Simulation summary

formula	space group	case	method	remark	computed band-gap energy [eV]	observed
MnPt$_5$	C2/m, #12	-	HSE06	not the ground state	0.00	-
Ag2GaAl6	C2/m	-	r2SCAN+SOC	-	0.00	-
IScTe	P3m1, #156	-	LDA	-	1.17	-
Rh8Pt	I4/mmm	(100) surface, 8.1 Å film	HSE06	-	0.00	-
NV	I4$_1$md, #109	(110) surface plane, thickness t = 7.5 Å	HSE06	-	0.75	bulk NV (NaCl type, Fm-3m): band gap 0 eV (a metal, no gap)
MgO$_8$Ti$_4$	F$\bar{4}$3m, #216	-	HSE06	-	0.00	-
InCrBF6	P1	-	HSE06	-	3.65	-
IrRh4	R-3m	-	HSE06	-	0.00	-
ClIO$_4$Pb$_2$Sb$_2$	Amm2, #38	-	PBE0	-	3.50	-
AlCoRh$_2$	P3m1, #156	(11$\bar{2}$0) surface plane, thickness t = 6.7 Å	PBEsol+DMFT	-	0.00	-
CaO	P6$_3$/mmc, #194	(0001) surface plane, thickness t = 9.5 Å	HSE06	-	4.28	bulk CaO (Fm-3m): band gap 7.0 eV
VRh3	Pm-3m	(111) surface, 6.5 Å film	HSE06	-	0.00	-
Mg$_2$Sc$_2$Zr	-	(001) film, slab thickness of about 11 Å, indexed in the ordered cell, Mg atoms nearest the surface replaced with Hg	HSE06	-	0.00	-
Fe$_4$Sn$_2$U	P4$_2$/mnm, #136	(100) surface plane, thickness t = 7.1 Å	PBEsol	-	0.00	-
Os$_2$P$_{12}$Ru	P$\bar{1}$, #2	-	r²SCAN	-	1.41	-
Bi$_3$SbSe$_8$	P1, #1	-	HSE06+D3	-	1.17	-